Simulation summary

Calculations on W₂IrRh [Pmm2, No. 25] with GGA-PBEsol (remark: without LO-TO splitting) yield a maximum zone-center phonon frequency (no LO-TO splitting) of 213 cm⁻¹.
Calculations on KYS₂ [R-3m, No. 166] (+1% equibiaxial strain in (11-20)) with HSE06 yield a calculated E_g (direct) of 4.069 eV, a total energy per atom referenced to zero strain of 1.532 meV atom⁻¹ and an average in-plane stress (σ_xx + σ_yy)/2 (tensile > 0) of 0.937 GPa.
Calculations on Sc₂ZrMg [Pmm2, No. 25] with PET-OMat-S (machine-learned potential) yield a G_H of 20.18 GPa, an E_Hill of 53.56 GPa, a polycrystalline Poisson's ratio ν (Hill average) of 0.327, a speed of sound (longitudinal, polycrystalline) of 4.667 km s⁻¹, a S-wave velocity of the polycrystalline material of 2.365 km s⁻¹ and an elastic-constant Debye temperature T_D of 275.0 K.
With HSE06+D3(BJ), we obtain for ScBiSb₂Se₂Te₄ [Pm, No. 6] (+0.5% equibiaxial strain in (010)) a calculated E_g (direct) of 1.217 eV.
With optPBE-vdW, we obtain for Pb₅STe₄ [C2/m, No. 12] a calculated E_g (direct) of 0.764 eV.
Calculations on Mn₂InAl [P4/mmm, No. 123] (using the Mn₂InGa cell parameters) with r²SCAN yield a density of states N(E) averaged over approximately E_F ± 0.2 eV of 0.692 states/eV per atom, a ⟨v_F⟩ of 3.983 10⁵ m/s, a spin polarization near E_F of -57.44 % and a max. atomic spin moment m_s of 3.655 μB.
With r2SCAN+rVV10, we obtain for MgCdZn₂Se₄ [I-42m, No. 121] (remark: doubtful: it includes the strain energy of another functional's geometry) a ΔE_f of -0.94 eV/atom.
With HSE06, we obtain for InGaAl₂P₂Sb₂ [P2, No. 3] (+1.2% equibiaxial strain in (001)) a calculated bandgap energy of 0.88 eV.
Calculations on MgAl₂Se₄ [R-3m, No. 166] (using the MgAl₂S₄ cell parameters) with DD-RSH-CAM yield a calculated E_g (direct) of 3.087 eV.
Calculations on Al₄NSb₃ [I-42m, No. 121] (+4.5% uniaxial deformation along [110]) with MACE-MPA-0 (machine-learned potential) (remark: without LO-TO splitting) yield a maximum zone-center phonon frequency (no LO-TO splitting) of 486 cm⁻¹.
With HSE06, we obtain for MgZnS₂ [R3m, No. 160] (using the MgZnSe₂ cell parameters) a calculated bandgap energy of 2.98 eV.
With GGA-PBEsol, we obtain for Mg₂SeTe [P3m1, No. 156] a G_H of 12.61 GPa, an E_Hill of 34.30 GPa, an elastic constant C11 of 59.60 GPa, an elastic constant C12 of 34.47 GPa and an elastic constant C13 of 29.83 GPa.
With r2SCAN+D4, we obtain for KNa₃O₂ [P-4m2, No. 115] a CBM effective mass of 0.38 m_0.
Calculations on MgBiO₃ [R-3, No. 148] with r²SCAN yield a ΔE_f of -1.75 eV/atom.
With vdW-DF3-opt1, we obtain for BaZnGaSi₂ [I-4m2, No. 119] a calculated bandgap energy of 0.00 eV.
Calculations on TiNbCoSi₂ [I-4m2, No. 119] (at a pressure of 2.5 GPa) with GGA-PBEsol yield a calculated bandgap energy of 0.00 eV.
Calculations on AuCu₂SbS₄ [I-42m, No. 121] (-2% uniaxial deformation along [001]) with PET-MAD-S 1.6 (machine-learned potential) yield a minimum optical phonon frequency ω_min at the Γ point (imaginary modes negative) of -33.95 cm⁻¹.
Calculations on V₃IrRh₂ [C2/m, No. 12] with PET-OMat-S (machine-learned potential) yield a mean atomic volume of 13.8 Å³/atom.
Calculations on B2 NiMn (-0.8% uniaxial deformation along [110]) with HSE06 yield a density of states N(E) averaged over approximately E_F ± 0.2 eV of 0.133 states/eV per atom, a spin polarization near E_F of 100 %, a max. atomic spin moment m_s of 4.068 μB, a total energy per atom referenced to zero strain of 0.323 meV atom⁻¹ and an axial stress under uniaxial loading (tensile positive) of -1.416 GPa.
With GGA-PBEsol, we obtain for NaPbTlBr₆ [P312, No. 149] a calculated E_g (direct) of 1.481 eV.
Calculations on KLi5F6 [C2/m] with GGA-PBEsol (remark: doubtful: the cell and its end members may not have kept one structure) yield an alloy formation enthalpy from the Fm-3m parent compounds KF and LiF of 107.9 meV atom⁻¹.
With r²SCAN, we obtain for trigonal BaSi2 [P-3m1] (+1.2% uniaxial strain along [0001]) a mean atomic volume of 25.8 Å³/atom. Experiment gives unstrained BaSi2 (P-3m1) a volume of 25.20 Å³/atom (diffraction).
With LDA, we obtain for barium carbonate (BaCO₃) [R32, No. 155] (using the SrCO₃ cell parameters) a calculated E_g (direct) of 4.673 eV.
Calculations on BaCa₂Ta₂O₈ [R3m, No. 160] with SevenNet-0 (machine-learned potential) (remark: doubtful: the cell and its end members may not have kept one structure) yield an alloy formation enthalpy from the R-3m parent compounds Ba₃Ta₂O₈ and Ca₃Ta₂O₈ of 61.26 meV atom⁻¹.